DFT results

Q: What does TPSS give for Mg3InAlO6 (space group No. 160)?
A: The calculated largest gap near EF is 2.812 eV and the calculated occupied-unoccupied gap is 2.812 eV.

Task: estimate the DD-RSH-CAM result for Lu substituting for Pb in alpha-PbO (space group P4/nmm) (1 in 16).
Answer: calculated largest gap near EF 1.689 eV, calculated occupied-unoccupied gap 0.368 eV, total spin moment per cell 1 μB and highest spin magnetic moment among all atomic sites 0.049 μB
Experimentally, undoped PbO (litharge (α, tetragonal), P4/nmm) has a band gap of 1.9 eV.

Task: estimate the hybrid DFT (HSE06) result for Cs6Y6Zn6BiSe17 (space group Amm2).
Answer: calculated largest gap near EF 2.289 eV and calculated occupied-unoccupied gap 0.000 eV

Q: What does HISS give for I_Te in Cd4MnSe4Te (space group No. 82) (1 out of 4)?
A: The calculated largest gap near EF is 1.665 eV and the highest spin magnetic moment among all atomic sites is 4.589 μB.

Q: What does TPSSh give for Mn_Cu (site 2 of 2) in copper selenophosphate (space group No. 31) (1 out of 12) (remark: doubtful: the result may owe much to the strain of another method's geometry)?
A: The calculated largest gap near EF is 0.420 eV and the calculated occupied-unoccupied gap is 0.420 eV.
When undoped Cu3PSe4 (Pmn21) is measured, the band gap is 1.35 eV (optical band gap).

Q: What does DFT (r2SCAN) give for a neutral O vacancy (site 3 of 3) in FeTeO3F (space group P21/c) (48-atom cell) (remark: not the ground state)?
A: The calculated largest gap near EF is 0.914 eV and the calculated occupied-unoccupied gap is 0.075 eV.

Q: What does DFT (r2SCAN) give for Ca2BiI (space group No. 166)?
A: The calculated largest gap near EF is 1.396 eV and the calculated occupied-unoccupied gap is 1.396 eV.

Q: What does HISS give for Sb substituting for As (site 3 of 5) in In4Ga2PAs5 (space group Pmm2) (1 in 10)?
A: The calculated largest gap near EF is 0.988 eV and the calculated occupied-unoccupied gap is 0.988 eV.

Task: estimate the DFT (r2SCAN) result for a neutral Be-on-Zn antisite in BeZnSe2 (space group P-4m2) (32-atom cell).
Answer: calculated largest gap near EF 3.091 eV and calculated occupied-unoccupied gap 3.091 eV

Q: What does SCAN+rVV10 give for a neutral Ta-on-Si antisite (site 1 of 2) in ScSi2TaO8 (space group I-4) (24-atom cell)?
A: The calculated largest gap near EF is 3.571 eV and the calculated occupied-unoccupied gap is 0.000 eV.

Q: What does HSE06+D3(BJ) give for InGeTe (space group No. 166)?
A: The calculated largest gap near EF is 0.264 eV and the calculated occupied-unoccupied gap is 0.264 eV.

Task: estimate the DFT (r2SCAN) result for Cr substituting for Al in Sr2AlNbO6 (space group Fm-3m) (1 in 4).
Answer: calculated largest gap near EF 2.220 eV and calculated occupied-unoccupied gap 2.220 eV

Q: What does hybrid DFT (HSE06) give for K2MoO3S (space group No. 12)?
A: The calculated largest gap near EF is 4.163 eV and the calculated occupied-unoccupied gap is 4.163 eV.

Task: estimate the hybrid DFT (HSE06) result for Cu_Zn (site 3 of 4) in MgZn2O3 (space group No. 38) (1 out of 8) (remark: doubtful: the k-points may have missed a band edge, or a crossing of bands).
Answer: calculated largest gap near EF 2.999 eV and calculated occupied-unoccupied gap 2.999 eV
When MgZn2O3 (alloy, P63mc) is measured, the band gap is 3.99 eV (film, optical transmission).

Q: What does GW (G0W0 from r2SCAN) give for Ge_O (site 5 of 5) in beta-vanadia (1 out of 20) (remark: doubtful)?
A: The calculated largest gap near EF is 0.802 eV.
In experiments on undoped V2O5 (orthorhombic layered (Pmmn)), the optical gap is 2.3 eV (single crystal, 300 K, transmission EELS).

Q: What does B1WC give for Ga8Te3SeS4 (space group No. 1)?
A: The calculated largest gap near EF is 1.699 eV and the calculated occupied-unoccupied gap is 1.699 eV.

Q: What does hybrid DFT (HSE06) give for Cl_S (site 3 of 3) in Ba6PtS5 (space group No. 12) (1 out of 15)?
A: The calculated largest gap near EF is 3.105 eV, the total spin moment per cell is 1 μB and the highest spin magnetic moment among all atomic sites is 0.029 μB.

Task: estimate the OFR2 result for Pb substituting for Si in tetragonal SiS2 (space group I-42d) (12.5% Pb).
Answer: calculated largest gap near EF 1.548 eV and calculated occupied-unoccupied gap 1.548 eV

Q: What does hybrid DFT (HSE06) give for a neutral H interstitial in LiMnSb (space group P4/nmm) (24-atom cell)?
A: The calculated largest gap near EF is 0.560 eV, the calculated occupied-unoccupied gap is 0.560 eV, the total spin moment per cell is 1 μB and the highest spin magnetic moment among all atomic sites is 4.516 μB.

Task: estimate the HSE12s result for HfTi3Si2C6 (space group No. 156).
Answer: calculated largest gap near EF 1.548 eV and calculated occupied-unoccupied gap 1.548 eV

Task: estimate the MS0 result for tetragonal yttrium orthoniobate.
Answer: calculated largest gap near EF 4.412 eV and calculated occupied-unoccupied gap 4.412 eV
Experiment gives YNbO4 (C2/c) an optical gap of 4.4 eV (luminescence excitation spectrum).

Q: What does DFT-PBEsol give for Re_Ge in pyrite-type GeN2 (space group No. 205) (1 out of 8) (remark: doubtful: the moment doesn't fit the electron count, so bands are partly filled on this k-mesh)?
A: The calculated largest gap near EF is 0.654 eV and the calculated occupied-unoccupied gap is 0.000 eV.

Q: What does DFT (r2SCAN) give for Sn_Ga (site 1 of 2) in In2Ga2Al3N7 (space group No. 160) (1 out of 6) (remark: doubtful)?
A: The calculated largest gap near EF is 0.534 eV.

Task: estimate the M11 result for Ca_Mg (site 1 of 2) in CsMgH3 (space group No. 166) (x_Ca = 16.7%) (remark: doubtful: differences from other cells or methods may come from unequal k-meshes, smearings or other settings).
Answer: calculated largest gap near EF 9.010 eV and calculated occupied-unoccupied gap 9.010 eV

Q: What does r2SCANh give for In_Mg (4-fold site) in Mg2Zn4S5Te (space group No. 143) (1 out of 6)?
A: The calculated largest gap near EF is 1.824 eV, the calculated occupied-unoccupied gap is 0.624 eV, the total spin moment per cell is 1 μB and the highest spin magnetic moment among all atomic sites is 0.288 μB.

Task: estimate the hybrid DFT (HSE06) result for In_Na× (5-fold site) in Na2In2SiS6 (space group No. 9) (44 atoms per supercell).
Answer: calculated largest gap near EF 2.312 eV and calculated occupied-unoccupied gap 2.312 eV
As measured, undoped Na2In2SiS6 (monoclinic, Cc) has a band gap of 3.27 eV.

Q: What does DFT-PBEsol give for In_V in MgVO3 (space group No. 63) (1 out of 6) (remark: doubtful)?
A: The calculated largest gap near EF is 1.315 eV.

Q: What does r2SCAN+D3(BJ)-ATM give for Cl_S (site 1 of 4) in AgHgPS4 (space group No. 7) (1 out of 16)?
A: The calculated largest gap near EF is 1.508 eV and the calculated occupied-unoccupied gap is 0.000 eV.
Experimentally, undoped AgHgPS4 (Pc) has a band gap of 2.63 eV (optical band gap).

Q: What does rVV10 give for W_Mo× (site 2 of 2) in WMo3Se8 (space group No. 44) (24 atoms per supercell)?
A: The calculated largest gap near EF is 0.828 eV and the calculated occupied-unoccupied gap is 0.828 eV.

Task: estimate the RS-DDH result for S_Te in silver indium ditelluride (space group No. 122) (1 out of 16).
Answer: calculated largest gap near EF 0.799 eV and calculated occupied-unoccupied gap 0.799 eV
When undoped AgInTe2 (chalcopyrite, I-42d) is measured, the band gap is 0.96 eV.

Task: estimate the PBEsol+D3(BJ) result for Si_As (site 4 of 5) in GaAl6P2As5 (space group No. 44) (1 out of 10).
Answer: calculated largest gap near EF 1.039 eV and calculated occupied-unoccupied gap 0.000 eV

Task: estimate the hybrid DFT (HSE06) result for Li_Cu in H2CuSe2O6 (space group No. 14) (1 out of 4) (remark: not the ground state; doubtful).
Answer: calculated largest gap near EF 2.644 eV